Simulation summary

## PtHg2 (P4/mmm)
r²SCAN results
unit-cell parameter a: 4.787 Å
lattice parameter c: 2.956 Å
density: 14.62 g cm⁻³
mean NN distance: 2.813 Å
minimum first-shell distance around Pt: 2.813 Å
first-shell Pt bond distance (max.): 2.956 Å
lab value: a = 4.675, c = 2.918 Å (PtHg2 type, tetragonal), density 15.6 g/cm³ (PtHg2 type, tetragonal, calculated from lattice parameters)

## AlIn2O6Y (#146), [0001] axis strained uniaxially by +0.8%
MACE-MPA-0+D3(BJ) (machine-learned potential) results
strain energy per atom: 0.464 meV atom⁻¹
uniaxial stress (+ tensile, − compressive): 1.527 GPa

## Al2Cu3 (R-3m)
PBE results
electronic density of states near the Fermi level (within about 0.2 eV): 0.294 states/eV per atom

## Au2S4SnZn (#121)
MACE-MPA-0 (machine-learned potential) results
lowest optical phonon frequency at Γ (imaginary shown as negative): -27.29 cm⁻¹

## Al2N3Sc (#156)
PBEsol results
remark: without LO-TO splitting
ω_max(Γ): 765 cm⁻¹

## zinc-blende cadmium telluride (#216), +1.5% equibiaxial strain in (001), other strain components zero
Stillinger-Weber (force field) results
remark: without LO-TO splitting
ω_max(Γ): 166 cm⁻¹
lab value: unstrained CdTe (F-43m): highest zone-centre phonon 141 cm⁻¹ (Raman scattering)

## ε-dititanium nitride
PBE results
atomic volume: 12 Å³ per atom
lab value: volume 12.37 Å³/atom (diffraction)

## ClCuMgP (#25), [100] axis strained uniaxially by +0.75%
PW91 results
calculated energy band gap: 0.0 eV

## AgNaNb2O6 (#146)
PBEsol results
enthalpy of formation: -2.3 eV/atom

## Cs2PbSe3 (#12)
PBE0 results
calculated energy band gap: 2.5 eV

## Ga3LaLi (#119)
LDA results
electronic density of states near the Fermi level (within about 0.2 eV): 0.305 states/eV per atom

## MoS4Sn (#156)
rev-vdW-DF2 results
atomic volume: 20 Å³ per atom